SevenNet-l3i5 (machine-learned potential) predicts that Pt₃CaSi (I4mm) has an atomic volume of 18.0 Å³ per atom.
PBEsol predicts that Li₉Si₂Ge (Immm) has an atomic volume of 14.6 Å³ per atom.
r2SCAN gives Nb5Pt (Cmmm) an atomic volume of 17.4 Å³ per atom.
r2SCAN predicts that Ir₂TaYSb₂ (Pmn2₁) has an atomic volume of 21.5 Å³ per atom.
PBEsol predicts that RuCo2Ni2RhAl6 (Pmm2) has an atomic volume of 12.1 Å³ per atom.
PET-OMat-S (machine-learned potential) gives CoTi₂Ge (Pmc2₁) an atomic volume of 15.0 Å³ per atom.
MACE-MPA-0 (machine-learned potential) predicts that Ni2AuAg3Pd6In3 (Cm) has an atomic volume of 17.0 Å³ per atom.
In experiments on RuSe2 (Pa-3), the volume is 17.41 Å³/atom (diffraction). r2SCAN gives RuSe2 (Pa-3) an atomic volume of 17.7 Å³ per atom.
LDA gives NiCoMn₂Ba₂P₄ (C222) an atomic volume of 17.1 Å³ per atom.
PET-OMat-S (machine-learned potential) predicts that Pt4Ni3PdGe4 (I-42m) has an atomic volume of 14.4 Å³ per atom.
PET-OMAD-S+D3(BJ) (machine-learned potential) gives ordered BiI₀.₅Br₂.₅ (P1) an atomic volume of 33.1 Å³ per atom.
r2SCAN gives ordered InP₀.₅Sb₀.₅ (I4̄2d) an atomic volume of 30.1 Å³ per atom.
HSE06 gives Th₂Rb₃K₅Se₈ (P1) an atomic volume of 38.6 Å³ per atom.
MACE-MPA-0 (machine-learned potential) gives CrVGe₂O₈ (Imm2) an atomic volume of 10.1 Å³ per atom.
PET-MAD-S 1.6 (machine-learned potential) predicts that PdScP (Pnma) has an atomic volume of 15.9 Å³ per atom.
PET-OMat-S (machine-learned potential) predicts that stannite InZn₂CuS₄ (I4̄2m) has an atomic volume of 20.9 Å³ per atom.
r2SCAN+rVV10+SOC gives ordered Ba₀.₅Ca₀.₅F (R3̄m) an atomic volume of 25.9 Å³ per atom.
HSE06 gives Ir₄Sb₃AsTe₄ (P1) an atomic volume of 21.3 Å³ per atom.
In experiments on HfO2 (P21/c), the volume is 11.53 Å³/atom (diffraction). MACE-MPA-0+D3(BJ) (machine-learned potential) predicts that rutile hafnia has an atomic volume of 12.6 Å³ per atom.
PBEsol predicts that TaMgCaN₃ (P2₁/m) has an atomic volume of 11.6 Å³ per atom.
Measurements on Pt3Yb (Pm-3m) find a volume of 16.67 Å³/atom (diffraction). r2SCAN predicts that Pt₃Yb (Pm3̄m) (remark: doubtful) has an atomic volume of 16.9 Å³ per atom.
r2SCAN predicts that Lu4Se3S (Pm-3m) has an atomic volume of 21.4 Å³ per atom.
MACE-MPA-0 (machine-learned potential) gives RuMnP₄ (P2/m) an atomic volume of 14.0 Å³ per atom.
MACE-MPA-0 (machine-learned potential) gives Cu₆Ni₃CoPt₂ (Cm) an atomic volume of 12.4 Å³ per atom.